| Crystal | Space group | Case | Method | Remark | Static dielectric constant ε_0 | expt. |
|---|---|---|---|---|---|---|
| KNbS2 | P-6m2 | - | PBEsol | - | 11.9 | - |
| alpha-Na2UO4 | - | +3% shear strain between [010] and [100] | r2SCAN | - | 10.3 | - |
| AlNbO4 | #18 | +1% biaxial strain in the (100) plane | PBEsol | - | 50.2 | unstrained AlNbO4 (C2/m): static permittivity = 12 (ceramic, microwave frequency) |
| Ba2TlNbO6 | R-3 | - | PBEsol | - | 43.4 | - |
| Na2YBiO4 | #10 | - | PBEsol | - | 34.7 | - |
| Hf3ZrO8 | I-42m | - | PBEsol | doubtful: two programs disagree under PBEsol | 70.3 | - |
| HfZrO2Se2 | Pmm2 | at 8 GPa | PBEsol | doubtful | 38.3 | - |
| UBi2O6 | #164 | - | r²SCAN+D4 | - | 43.8 | - |
| MgZn2O3 | #119 | -1% biaxial strain in the (110) plane | PBEsol | - | 8.2 | - |
| ordered Sr2Zn0.5Cd0.5Pb2OS6 | #81 | - | PBEsol | doubtful | 12.5 | - |
| UH2O4 | #64 | +3% biaxial strain in the (100) plane, other dimensions held | PBEsol | - | 10.5 | - |
| Sr2AgO2I | #166 | - | PBEsol | - | 7.9 | - |
| BiGaSO6 | P312 | - | PBEsol | - | 31.5 | - |
| normal spinel Mg2SnO4 | - | - | PBEsol | - | 9.7 | Mg2SnO4 (alloy, Fd-3m): static permittivity = 7.6 (microwave cavity) |
| ordered Mg0.5Hg0.5S | #26 | - | PBEsol | doubtful | 11.3 | - |
| GaAl2PAs2 | #44 | -3% biaxial strain in the (100) plane | PBEsol | - | 11.9 | - |
| delta-VPO5 | - | +1% uniaxial strain along [001] | PBEsol | - | 11.7 | - |
| AgNCO | R3m | - | PBEsol | - | 6.6 | - |
| Ba2Ag2ZnO2S2 | #139 | - | PBEsol | doubtful | 22.8 | - |
| C4H10Cl2N6O4Zn | #14 | at 4 GPa | r2SCAN | - | 5.6 | - |
| tetragonal GeO2 | - | +0.5% uniaxial strain along [100] | PBEsol | - | 14.0 | unstrained GeO2 (P42/mnm): static permittivity = 14.5 (single crystal, in the basal plane, infrared reflectance) |
| Mg2LuBiO6 | R3 | - | PBEsol | - | 13.1 | - |
| MgTe | #216 | +0.5% biaxial strain in the (110) plane | PBEsol | - | 7.9 | unstrained MgTe (β, wurtzite, P63mc): static permittivity = 6.1 |
| Li2PbF6 | #150 | - | PBEsol | - | 8.5 | - |
| ordered Zr0.5Ti0.5O2 | #109 | at 3 GPa | PBEsol | - | 124.1 | Zr0.5Ti0.5O2 (ordered (low-temperature form)) at ambient pressure: static permittivity = 39.7 (ceramic, at 8.5 GHz, 96% dense, slow cooled, cation-ordered) |
| Al7PSb6 | #119 | - | PBEsol | doubtful | 13.2 | - |
| anatase TiO2 | I41/amd | +1% biaxial strain in the (001) plane | PBEsol | - | 60.3 | unstrained TiO2 (anatase, I41/amd): static permittivity = 30 |
| InGa3Al2N6 | #21 | -2% biaxial strain in the (001) plane | PBEsol | - | 10.1 | - |
| Sc2O3 | #167 | - | PBEsol | - | 20.4 | Sc2O3 (Ia-3): static permittivity = 14 |
| B3 MgS | - | - | PBEsol | - | 6.7 | MgS (rock salt, Fm-3m): static permittivity = 11 |
| NaLiPb2Cl6 | R3 | - | PBEsol | - | 14.6 | - |
| LuSbO4 | #88 | - | r²SCAN+D3(BJ) | - | 34.5 | - |